crystal & symmetry & measured & method & cell volume per atom [Å^3/atom] \\
\hline
Sn2NaKSb2 & P3m1, No. 156 & - & r2SCAN+rVV10 & 33.5 \\
silicon ditelluride & I-43m, No. 217 & - & r2SCAN meta-GGA & 43.2 \\
Pd4Mg4LiGeSb3 & Pmm2, No. 25 & - & r2SCAN+rVV10 & 18.9 \\
calcium metaborate & P-3c1, No. 165 & CaB2O4 (Pccn): volume = 10.35 Å³/atom (diffraction) & r2SCAN meta-GGA & 20.1 \\
Al2NaKSb8 & Pmn2_1, No. 31 & - & r2SCAN+rVV10 & 31.7 \\
Ge3Si4H2Se3Cl6 & P2_1/c, No. 14 & - & r2SCAN+rVV10 & 25.1 \\
IrScTe & Pnma, No. 62 & - & r2SCAN+rVV10 & 19.6 \\
Sb8O8BrCl3F4 & P1, No. 1 & - & r2SCAN+rVV10 & 19.2 \\